Simulation summary

Cl24 H88 O40 Sn3 Xe1 (P-1) was studied in r²SCAN+rVV10 (remark: the magnetic order is undecided), where its net magnetic moment μ equals 0.01 μ_B/atom.
When CeCuSi (P63/mmc) is measured, the net moment is 0.4 μB/atom (roughly, extrapolated to zero field, at 4.2 K, by high-field magnetisation, on a powder). Within r2SCAN, CeCuSi (P63/mmc) (remark: the magnetic order is undecided) is found to have a net magnetic moment μ of 0.35 μ_B/atom.